First-principles data

optB88-vdW gives W-site Nb in WSi₄C₅ (R3m) (1 of 4 replaced) an average DOS within approximately ±0.4 eV of the Fermi level of 0.217 states/eV per atom.

r2SCAN gives HCoOCl (112̄0) (P6₃mc) (6.6-Å-thick slab) an electron affinity of 4.82 eV.

PBEsol predicts that Sn₄Cu₂Pd (101̄1) (R3̄m) (7.3-Å-thick slab) has a γ_surf of 0.78 J/m2.

PBEsol gives Nb-site Mo (next to 9 Nb and 5 Ta) in Nb₅Ta₂ (C2/m) (1 of 20 replaced) a substitution energy E_sub of -0.22 eV.

HSE06 gives PdRb₂SSe (Cmc2₁) a calculated band gap of 2.11 eV.

HSE06 predicts that Ir₃Fe (P4/mmm) has an average DOS within approximately ±0.4 eV of the Fermi level of 0.687 states/eV per atom and a maximum atom-resolved spin moment of 3.584 μ_B.

rVV10 predicts that B3 MgS has a bulk elastic modulus of 57 GPa. When MgS (Fm-3m) is measured, the bulk modulus is 78.9 GPa (powder, high-pressure equation of state).

HSE06 gives the (11-20) surface of LaYCu2Si2 (P-3m1) (4.1 Å film) (remark: doubtful: it includes the strain energy of another functional's geometry) a γ_surf of 1.39 J/m2.

HISS gives Ru-site Ir (8-fold site) in Ru₄NbY₃ (P4/mmm) (1 of 16 replaced) an average DOS within approximately ±0.4 eV of the Fermi level of 0.289 states/eV per atom.

r2SCAN gives GaAl₃Ca₂B₄O₁₄ (R3) a formation energy from the elements of -2.98 eV per atom.

B3LYP predicts that Al-site Pt in Al₂MgO₄ (I4₁/amd) (1 of 8 replaced) has a calculated energy separation between the highest filled and lowest empty states of 2.336 eV, a total spin magnetic moment of the cell of 1 μ_B and a maximum atom-resolved spin moment of 0.603 μ_B.

PBEsol gives Cd substituting for In (4-fold site) in MgZnIn4O8 (R3m) (12.5% Cd) a total spin magnetic moment of the cell of 0.993 μ_B and a maximum atom-resolved spin moment of 0.126 μ_B.

HSE06 predicts that a neutral Sr-on-Sn antisite in Sr6Sn2O (P21/c) (36-atom cell, from the pure elements) (remark: doubtful: it includes the strain energy of another functional's geometry) has an energy of formation of 5.03 eV.

PBEsol gives the neutral Cd vacancy (site 2 of 4) in HgCd₄SSe₄ (Imm2) (30-atom supercell, elemental reference states) an energy of formation of 3.47 eV.

rMS-RPBEl predicts that the neutral Sb self-interstitial in CaSb₃ (C2/m) (32-atom supercell, Sb-rich conditions) (remark: doubtful: it includes the strain energy of another functional's geometry) has an energy of formation of 1.38 eV.

HSE12 predicts that ZrTiC2 (R-3m) has an average DOS within approximately ±0.2 eV of the Fermi level of 0.092 states/eV per atom.

r2SCAN gives C-site Si in Ta₃CN₂ (P6̄m2) (1 of 8 replaced) a substitution energy E_sub of 3.84 eV.

r2SCAN predicts that Co-site Fe in Al₅Cu₂CoRu₂ (P4mm) (1 of 4 replaced) (remark: doubtful) has a substitution energy E_sub of 0.71 eV.

LDA gives Pb substituting for Al in Cd4Al6O12Te (I-43m) (1 in 12) (remark: doubtful: the moment doesn't fit the electron count, so bands are partly filled on this k-mesh) a total spin magnetic moment of the cell of 0.749 μ_B and a maximum atom-resolved spin moment of 0.137 μ_B.

r2SCAN predicts that Ta2Mo2Si2BC5 (P3m1) (far pair) has an average DOS within approximately ±0.4 eV of the Fermi level of 0.450 states/eV per atom.

HSE06 predicts that NbSb₁₃Te₂₁ (R3) has a maximum atom-resolved spin moment of 1.464 μ_B.

HSE06 gives the neutral O vacancy (next to 1 Ru) in GaRuSr₄O₈ (Cmmm) (28 atoms/cell) (remark: not the ground state) a calculated energy separation between the highest filled and lowest empty states of 1.088 eV, a total spin magnetic moment of the cell of 6 μ_B and a maximum atom-resolved spin moment of 2.092 μ_B.

PET-OMAD-S (machine-learned potential) predicts that Nb-site Sc (6-fold site) in NbSeO₅ (P1) (1 of 4 replaced) has a substitution energy E_sub of 0.37 eV.

PBEsol predicts that a neutral Sb vacancy (site 1 of 4) in In3AsSb2 (P3m1) (36-atom cell) has a calculated energy separation between the highest filled and lowest empty states of 0.000 eV.

PBEsol gives CoFe₅Hf₆ (001) (Immm) (6.6-Å-thick slab) a γ_surf of 2.49 J/m2.

r2SCAN+D3(BJ) gives the neutral P self-interstitial in ZrYP₂ (R3̄m) (28-atom supercell, elemental reference states) an energy of formation of 3.56 eV.

PBEsol gives Cu₅NiRu₂ (112̄0) (P3m1) (3.9-Å-thick slab) a γ_surf of 2.32 J/m2.

GW (G0W0 from r2SCAN) predicts that a neutral As antisite on the P site (site 2 of 2) in Al₆GaP₄As₃ (Imm2) (28 atoms/cell) has a calculated largest energy gap near the Fermi level of 1.843 eV and a calculated energy separation between the highest filled and lowest empty states of 1.843 eV.

HSE06 gives Ag₄CaP₂ (001) (P4₂/mnm) (10.2-Å-thick slab) a calculated band gap of 0.00 eV.

r2SCAN gives Ni₃Cu₂Co₂ (P1̄) an average DOS within approximately ±0.4 eV of the Fermi level of 0.882 states/eV per atom, a spin polarisation of the electronic states near the Fermi level of -68.08 % and a maximum atom-resolved spin moment of 1.998 μ_B.

r2SCAN+SOC gives GaAu₅Ba₂ (I4mm) a calculated band gap of 0.00 eV.

HSE06 predicts that Mn4Si3Ge (R3) (remark: doubtful: it includes the strain energy of another functional's geometry) has an excess enthalpy over a mechanical mixture of P213 MnSi and P213 MnGe of 31.32 meV atom⁻¹.